Compound; Space group; Case; Theory; Remark; Result; experimental value
In5N4As; #44; -; PBE; -; lowest ω_opt(Γ) (< 0 if imaginary) 56.09 cm⁻¹; -
Cu2CoAg; #47; -; MACE-MPA-0 (machine-learned potential); -; V/N 13.3 A^3/atom; -
NaZnCO3F; #187; P = 4 GPa; GW (G0W0 from PBE); -; theoretical direct gap Eg,dir 4.833 eV; -
LaScO3; #156; -; optB86b-vdW; -; theoretical VBM–CBM gap 3.51 eV; LaScO3 (Pnma): band gap = 6.0 eV (onset of optical conductivity)
TiMo7; P2/m; -; EAM (force field); -; lowest ω_opt(Γ) (< 0 if imaginary) 109.7 cm⁻¹; -
Pt5NiSi3; #38; -1% (001) biaxial strain; CHGNet 0.3.0 (machine-learned potential); doubtful: it relaxed to a cell whose proportions differ from the given one's by over 8%; V/N 14.6 A^3/atom; -
gaspéite (NiCO3); -; NSP calculation; WC; -; total energy relative to the FM-initialised calculation 678.5 meV per Ni atom; -
Ba2PbNbO6; #123; -; r2SCAN; -; ΔHf -2.67 eV/atom; -